1. LuRh3B (Pm-3m): DFT (PBEsol) net spin moment 0.00 μB/atom
2. 15R-zinc sulphide: r2SCAN+rVV10 shear modulus G 35 GPa, Young's modulus (Y) 92 GPa [observed: ZnS (phase not stated): shear modulus = 33 GPa (ceramic, 293 K, polycrystal average computed from measured single-crystal data), Young's modulus = 75 GPa (CVD material)]
3. YZn3Ga (I4mm, tetragonal): r2SCAN meta-GGA Wulff shape elongation 1, flatness of the equilibrium crystal shape 1.05, dominant facet family's share of the equilibrium crystal shape (ECS) area 44 %, average surface energy of the equilibrium crystal shape 1.265 J m⁻², 5 nm particle formation energy -0.285 eV per atom, sphericity of the equilibrium crystal shape 0.95
4. ZnHfN2 (P3m1), neutral N vacancy: r2SCAN meta-GGA M_tot(with vacancy) − M_tot(pristine) 0.00 μB
5. ZnSiSb2 (I-42d): HSEsol calculated smallest direct gap 1.38 eV, mass per unit volume 5.22 g/cm3, decomposition energy (negative if stable) 40 meV atom⁻¹
6. Zr5Sn3(10-12) surface (P6_3/mcm, hexagonal): r2SCAN meta-GGA WF 4.03 eV
7. BiInS3 (P2_1/m, monoclinic), zirconium dopant on an indium site: the study of a defect in HSE06 (with r2SCAN+rVV10's lattice and size correction) distance of the deepest charge transition level from the closer band edge, calculated with HSE06 0.11 eV, EC − ED for Zr (HSE06) 0.11 eV
8. ordered ZnTe0.25Se0.5S0.25 (I-4, tetragonal): HSE06+D3 net spin moment 0.00 μB/atom
9. Ti3W2O12 (Pbcn, orthorhombic), sodium interstitial defect: the study of a defect (r2SCAN, against HSE06's band edges, with one trapped carrier's self-interaction removed) mid-gap defect formation energy in the most favourable chemical-potential limit -0.95 eV, ΔEf of the interstitial (EF at mid-gap, μ of the pure element) -3.64 eV
10. ScMg2Ni (I4/mmm, tetragonal): r2SCAN meta-GGA shear modulus G 27 GPa, Young's modulus (Y) 70 GPa
11. Lu8Y7FeO16(O2)8 (Cm, monoclinic): PBE0 formation energy per atom -2.93 eV per atom
12. holmium niobate (HoNbO4) (C2/c, monoclinic): r2SCAN+rVV10 incompressibility 165 GPa [observed: bulk modulus = 185 GPa (fergusonite, monoclinic, 300 K, high-pressure powder XRD)]
13. Hg3Cd8OsSe12 (P1, triclinic), non-spin-polarized: r2SCAN+rVV10 mass per unit volume 6.53 g/cm3, energy of cohesion 2.65 eV per atom, DOS at the Fermi level 0.045 per eV per atom
14. Zr3Cd3O (Fd-3m, cubic): r2SCAN+rVV10 calculated band gap 0.00 eV
15. KCuSn3 (I4mm, tetragonal): r2SCAN meta-GGA net spin moment 0.00 μB/atom
16. Sc6O (R-3), (2-1-13) surface: r2SCAN+rVV10 WF 3.44 eV
17. calcium thiosilicate (Ca2SiS4) (Pnma, orthorhombic): GW (G₀W₀@r2SCAN) calculated band gap 5.34 eV
18. B3 beryllium telluride: HSE06 hybrid DFT calculated smallest direct gap 4.47 eV, mass per unit volume 5.07 g/cm3, decomposition energy (negative if stable) -500 meV atom⁻¹ [observed: smallest direct gap = 4.1 eV (zinc blende, 300 K, optical reflection), density = 5.09 g/cm³ (zincblende, calculated (X-ray) density)]
19. Mg2MnNb2O8 (C2/c), (100) surface: the study of adsorption in HSE06+D4 (starting from r2SCAN's structures) HSE06+D4 adsorption energy of carbon 7.00 eV
20. Cs3ZnBr5 (I4/mcm, tetragonal): r2SCAN+rVV10 incompressibility 14 GPa
21. Sn15VTe16(310) surface (Im-3m, cubic): r2SCAN+rVV10 γ_surf 0.38 J m⁻²
22. CeRu3B2 (P6/mmm), (10-10) surface: PET-MAD machine learning force field (MLFF) energy of nondissociative N2 adsorption at MLFF-relaxed geometries -1.53 eV
23. Cs2Gd2Sb2Se9 (C2/m, monoclinic): r2SCAN+rVV10 incompressibility 28 GPa
24. Nd2NCl2F(010) surface (Ibam, orthorhombic): r2SCAN meta-GGA (remark: 4f levels left out) ionisation energy 6.12 eV
25. scandia (Sc2O3) (R-3c, rhombohedral), rubidium interstitial defect: r2SCAN meta-GGA (remark: with one Sc atom pushed out of its site, with the framework broken) Rb–host binding energy for a single guest atom -6.90 eV
26. Sc3InS6 (Fdd2): a search for surface states (r2SCAN+rVV10) (remark: a learned potential puts a cut that couldn't be used 0.06 J/m² lower) calculated combined extension of occupied and unoccupied surface states into the gap 0.08 eV, calculated intrusion of filled surface bands into the bulk gap 0.05 eV, calculated intrusion of empty surface bands into the bulk gap 0.04 eV
27. LiNbO3-type zinc metastannate(01-15) surface: DFT (PBEsol) (remark: may be polar) γ_surf 1.49 J m⁻²
28. Cu4SbP10(10-11) surface (R3m, rhombohedral): RPBE H adsorption energy (RPBE) -0.22 eV
29. iron(III) niobate (FeNbO4) (C2/m, monoclinic): r2SCAN meta-GGA formation energy per atom -2.39 eV per atom
30. Ba24Sr11YbO36 (Pmmm, orthorhombic), non-spin-polarized: r2SCAN0 calculated band gap 1.59 eV
31. GaGeSe (R-3m, rhombohedral): r2SCAN+D4 net spin moment 0.00 μB/atom
32. Mo5AlGe2 (I4/mcm, tetragonal): r2SCAN meta-GGA mass per unit volume 8.99 g/cm3, decomposition energy (negative if stable) 65 meV atom⁻¹, energy of cohesion 5.08 eV per atom, DOS at the Fermi level 0.55 per eV per atom